How well do first-principles methods describe delafossite NdCuO2?

Lattice constant c. Calculations give 17.07 Å with PBE. Measurements give 17.1 Å (diffraction) and 17.085 Å (delafossite).

Band gap. Calculations give 0.51 eV with PBE. In the lab it is 3.14 eV (optical gap, powder).

Volume. Calculations give 17.22 Å³/atom with optB86b-vdW, 17.55 Å³/atom with MACE-MPA-0 (machine-learned potential), 17.2 Å³/atom with PBE and 17.23 Å³/atom with r²SCAN. In the lab it is 16.99 Å³/atom (diffraction).

Lattice constant a. Calculations give 3.737 Å with PBE. Experiment gives 3.712 Å (delafossite) and 3.71 Å (diffraction).